How well do first-principles methods describe BaAgAs (P63/mmc)?

Lattice constant a
- measured: 4.607 Å (powder XRD)
- calculated, DFT (PBE): 4.66 Å
- calculated, r2SCAN meta-GGA: 4.626 Å
- calculated, DFT-LDA: 4.517 Å
- calculated, DFT (PBEsol): 4.566 Å

Volume
- measured: 27.32 Å³/atom (diffraction)
- calculated, PET-OMat-S (machine-learned potential): 28.53 Å³/atom
- calculated, PET-OMAD-S (machine-learned potential): 26.9 Å³/atom
- calculated, WC: 27.04 Å³/atom
- calculated, DFT (PBEsol): 26.7 Å³/atom
- calculated, DFT (PBE): 28.34 Å³/atom
- calculated, optB88-vdW: 28.79 Å³/atom
- calculated, HSE06 hybrid DFT: 27.94 Å³/atom
- calculated, PBE+D3: 27.43 Å³/atom
- calculated, DFT-LDA: 25.86 Å³/atom
- calculated, PBE+D4: 27.79 Å³/atom
- calculated, SevenNet-l3i5+D3(BJ) (machine-learned potential): 27.37 Å³/atom
- calculated, AFQMC on the volume (with the RPA's size correction): 27.22 Å³/atom
- calculated, r2SCAN meta-GGA: 27.83 Å³/atom
- calculated, PBE+rVV10L: 27.66 Å³/atom

Lattice constant c
- measured: 8.896 Å (diffraction)
- measured: 8.915 Å (powder XRD)
- calculated, DFT (PBEsol): 8.876 Å
- calculated, DFT (PBE): 9.084 Å
- calculated, r2SCAN meta-GGA: 9.003 Å
- calculated, DFT-LDA: 8.781 Å